Computed values

[DFT (PBEsol)] Be12V (space group I4/mmm): length of lattice vector a = 7.219 Å, length of lattice vector c = 4.147 Å, ρ_calc = 2.445 g/cm3, mean nearest-neighbour distance = 2.150 Å [experiment: a = 7.266 Å, density 2.35 g/cm³]
[DFT (PBEsol)] K3Re2OBr10 (space group I4/mmm), -2% strain applied along the [001] axis: length of lattice vector a = 7.444 Å, length of lattice vector c = 17.33 Å, ρ_calc = 4.514 g/cm3, mean nearest-neighbour distance = 2.564 Å, smallest first-neighbour distance of oxygen = 1.833 Å, distance from O to its farthest first-shell neighbor = 1.833 Å